{"compound": "Ni8Ir", "space_group": "I4/mmm", "method": "r²SCAN", "shear modulus [GPa]": 111, "Young's modulus [GPa]": 287, "Poisson ratio": 0.29, "density [g/cm³]": 11.1, "hydrostatic bulk modulus [GPa]": 231, "universal anisotropy index": 0.70}
{"compound": "MgZn11Al", "space_group": "C2/m, No. 12", "method": "r²SCAN", "shear modulus [GPa]": 30.8, "Young's modulus [GPa]": 82.2, "Poisson ratio": 0.33, "density [g/cm³]": 6.48, "hydrostatic bulk modulus [GPa]": 82.3, "universal anisotropy index": 0.22}
{"compound": "Tb2Au2Sn", "space_group": "P4/mbm, No. 127", "method": "r²SCAN", "shear modulus [GPa]": 37.6, "Young's modulus [GPa]": 99.2, "Poisson ratio": 0.32, "density [g/cm³]": 11.8, "hydrostatic bulk modulus [GPa]": 91.8, "universal anisotropy index": 0.24}
{"compound": "CrB4", "space_group": "Pnnm", "method": "r²SCAN", "shear modulus [GPa]": 281, "Young's modulus [GPa]": 632, "Poisson ratio": 0.13, "density [g/cm³]": 4.34, "hydrostatic bulk modulus [GPa]": 275, "universal anisotropy index": 0.22, "experiment": "density 4.25 g/cm³ (orthorhombic), bulk modulus 230 GPa (powder, high-pressure X-ray diffraction)"}
{"compound": "C4H8K2N4NiO10", "space_group": "P21/c, No. 14", "method": "r²SCAN+U+rVV10", "shear modulus [GPa]": 14.5, "Young's modulus [GPa]": 37.4, "Poisson ratio": 0.29, "density [g/cm³]": 2.42, "hydrostatic bulk modulus [GPa]": 26.9, "universal anisotropy index": 1.5}
{"compound": "Ca3Pt2As4", "space_group": "C2/m", "method": "r²SCAN", "shear modulus [GPa]": 35.9, "Young's modulus [GPa]": 93.3, "Poisson ratio": 0.30, "density [g/cm³]": 6.89, "hydrostatic bulk modulus [GPa]": 70.0, "universal anisotropy index": 1.3}
{"compound": "BaLa2O4", "space_group": "Cmcm, No. 63", "method": "r²SCAN", "shear modulus [GPa]": 35.3, "Young's modulus [GPa]": 94.7, "Poisson ratio": 0.34, "density [g/cm³]": 6.18, "hydrostatic bulk modulus [GPa]": 98.2, "universal anisotropy index": 1.4}
{"compound": "CrZr3S6", "space_group": "R-3", "method": "r²SCAN", "shear modulus [GPa]": 42.7, "Young's modulus [GPa]": 103, "Poisson ratio": 0.20, "density [g/cm³]": 4.19, "hydrostatic bulk modulus [GPa]": 55.5, "universal anisotropy index": 0.37}
{"compound": "K2Sm2IrO7", "space_group": "R-3c, No. 167", "method": "r²SCAN", "shear modulus [GPa]": 43.9, "Young's modulus [GPa]": 113, "Poisson ratio": 0.29, "density [g/cm³]": 6.56, "hydrostatic bulk modulus [GPa]": 88.1, "universal anisotropy index": 0.18}
{"compound": "SrCaPd4", "space_group": "F-43m, No. 216", "method": "r²SCAN", "shear modulus [GPa]": 35.9, "Young's modulus [GPa]": 96.0, "Poisson ratio": 0.34, "density [g/cm³]": 7.85, "hydrostatic bulk modulus [GPa]": 97.1, "universal anisotropy index": 0.33}
{"compound": "YVSe4", "space_group": "P-1, No. 2", "method": "r²SCAN+rVV10", "shear modulus [GPa]": 10.0, "Young's modulus [GPa]": 25.7, "Poisson ratio": 0.29, "density [g/cm³]": 4.58, "hydrostatic bulk modulus [GPa]": 19.1, "universal anisotropy index": 2.1}
{"compound": "CsGdHgSe3", "space_group": "Cmcm, No. 63", "method": "r²SCAN+rVV10", "shear modulus [GPa]": 17.7, "Young's modulus [GPa]": 43.7, "Poisson ratio": 0.24, "density [g/cm³]": 6.45, "hydrostatic bulk modulus [GPa]": 26.2, "universal anisotropy index": 0.81, "experiment": "density 6.405 g/cm³ (orthorhombic, 153 K, calculated from X-ray cell)"}
{"compound": "Rb5LiNiSi2O8", "space_group": "C2/c, No. 15", "method": "r²SCAN+U", "shear modulus [GPa]": 16.5, "Young's modulus [GPa]": 43.2, "Poisson ratio": 0.31, "density [g/cm³]": 3.77, "hydrostatic bulk modulus [GPa]": 36.6, "universal anisotropy index": 2.7}
{"compound": "La2Mn3RhP4", "space_group": "P-4m2, No. 115", "method": "r²SCAN", "shear modulus [GPa]": 33.2, "Young's modulus [GPa]": 87.4, "Poisson ratio": 0.31, "density [g/cm³]": 6.08, "hydrostatic bulk modulus [GPa]": 72.7, "universal anisotropy index": 1.4}
{"compound": "Hf3Al3C5", "space_group": "P63/mmc, No. 194", "method": "r²SCAN", "shear modulus [GPa]": 174, "Young's modulus [GPa]": 411, "Poisson ratio": 0.18, "density [g/cm³]": 8.60, "hydrostatic bulk modulus [GPa]": 212, "universal anisotropy index": 0.03}
{"compound": "V5FeRu2", "space_group": "I4/mmm", "method": "r²SCAN", "shear modulus [GPa]": 94.6, "Young's modulus [GPa]": 244, "Poisson ratio": 0.29, "density [g/cm³]": 8.20, "hydrostatic bulk modulus [GPa]": 193, "universal anisotropy index": 0.18}
{"compound": "Ba5(BO3)3(CN)", "space_group": "C2221, No. 20", "method": "r²SCAN", "shear modulus [GPa]": 22.4, "Young's modulus [GPa]": 60.4, "Poisson ratio": 0.35, "density [g/cm³]": 4.77, "hydrostatic bulk modulus [GPa]": 65.9, "universal anisotropy index": 0.32}
{"compound": "V4GaPN2", "space_group": "P-6m2, No. 187", "method": "r²SCAN", "shear modulus [GPa]": 114, "Young's modulus [GPa]": 284, "Poisson ratio": 0.25, "density [g/cm³]": 6.09, "hydrostatic bulk modulus [GPa]": 187, "universal anisotropy index": 0.20}
{"compound": "Ca2LaS3", "space_group": "Immm", "method": "r²SCAN", "shear modulus [GPa]": 42.8, "Young's modulus [GPa]": 106, "Poisson ratio": 0.24, "density [g/cm³]": 3.65, "hydrostatic bulk modulus [GPa]": 68.2, "universal anisotropy index": 0.74}
{"compound": "CaYPtSi3", "space_group": "Imm2, No. 44", "method": "r²SCAN", "shear modulus [GPa]": 44.8, "Young's modulus [GPa]": 117, "Poisson ratio": 0.30, "density [g/cm³]": 5.74, "hydrostatic bulk modulus [GPa]": 94.8, "universal anisotropy index": 0.99}
{"compound": "Sc2RhIn8", "space_group": "P4/mmm, No. 123", "method": "r²SCAN", "shear modulus [GPa]": 31.2, "Young's modulus [GPa]": 82.2, "Poisson ratio": 0.32, "density [g/cm³]": 7.59, "hydrostatic bulk modulus [GPa]": 74.7, "universal anisotropy index": 0.13}
{"compound": "NH4In(C2O4)2·2H2O", "space_group": "P6222, No. 180", "method": "r²SCAN+rVV10", "shear modulus [GPa]": 10.1, "Young's modulus [GPa]": 28.1, "Poisson ratio": 0.40, "density [g/cm³]": 2.17, "hydrostatic bulk modulus [GPa]": 45.4, "universal anisotropy index": 0.18}
{"compound": "Cs2AsOF5", "space_group": "I4mm, No. 107", "method": "r²SCAN", "shear modulus [GPa]": 6.4, "Young's modulus [GPa]": 17.3, "Poisson ratio": 0.34, "density [g/cm³]": 4.08, "hydrostatic bulk modulus [GPa]": 18.2, "universal anisotropy index": 0.03}
{"compound": "Sc2CoB6", "space_group": "Pbam, No. 55", "method": "r²SCAN", "shear modulus [GPa]": 189, "Young's modulus [GPa]": 434, "Poisson ratio": 0.15, "density [g/cm³]": 4.34, "hydrostatic bulk modulus [GPa]": 203, "universal anisotropy index": 0.20}
{"compound": "cesium tetrafluoroberyllate", "space_group": "Pnma, No. 62", "method": "r²SCAN", "shear modulus [GPa]": 13.0, "Young's modulus [GPa]": 33.9, "Poisson ratio": 0.30, "density [g/cm³]": 4.36, "hydrostatic bulk modulus [GPa]": 28.5, "universal anisotropy index": 0.10}
{"compound": "HfTiCr4", "space_group": "F-43m", "method": "r²SCAN", "shear modulus [GPa]": 73.6, "Young's modulus [GPa]": 197, "Poisson ratio": 0.34, "density [g/cm³]": 8.62, "hydrostatic bulk modulus [GPa]": 206, "universal anisotropy index": 0.06}
{"compound": "Sc4Ru3Rh", "space_group": "I4/mmm, No. 139", "method": "r²SCAN", "shear modulus [GPa]": 61.9, "Young's modulus [GPa]": 163, "Poisson ratio": 0.32, "density [g/cm³]": 7.45, "hydrostatic bulk modulus [GPa]": 152, "universal anisotropy index": 0.52}
{"compound": "Sc8CSe4S3", "space_group": "R-3m, No. 166", "method": "r²SCAN", "shear modulus [GPa]": 67.0, "Young's modulus [GPa]": 164, "Poisson ratio": 0.22, "density [g/cm³]": 4.42, "hydrostatic bulk modulus [GPa]": 99.5, "universal anisotropy index": 0.29}
{"compound": "zirconium ditelluride", "space_group": "R-3m, No. 166", "method": "r²SCAN+rVV10", "shear modulus [GPa]": 12.8, "Young's modulus [GPa]": 32.9, "Poisson ratio": 0.28, "density [g/cm³]": 5.98, "hydrostatic bulk modulus [GPa]": 23.6, "universal anisotropy index": 4.8, "experiment": "ZrTe2 (P-3m1): density 6.38 g/cm³"}
{"compound": "ScZr2Nb", "space_group": "P4/mmm, No. 123", "method": "r²SCAN", "shear modulus [GPa]": 28.8, "Young's modulus [GPa]": 77.7, "Poisson ratio": 0.35, "density [g/cm³]": 5.99, "hydrostatic bulk modulus [GPa]": 84.1, "universal anisotropy index": 1.4}
{"compound": "LaCuSe2", "space_group": "P21/c, No. 14", "method": "r²SCAN+rVV10", "shear modulus [GPa]": 26.5, "Young's modulus [GPa]": 70.6, "Poisson ratio": 0.33, "density [g/cm³]": 6.37, "hydrostatic bulk modulus [GPa]": 66.4, "universal anisotropy index": 0.97, "experiment": "density 6.65 g/cm³ (monoclinic, X-ray)"}
{"compound": "CaCuSF", "space_group": "P4/nmm, No. 129", "method": "r²SCAN", "shear modulus [GPa]": 40.7, "Young's modulus [GPa]": 105, "Poisson ratio": 0.29, "density [g/cm³]": 4.28, "hydrostatic bulk modulus [GPa]": 82.3, "universal anisotropy index": 0.32}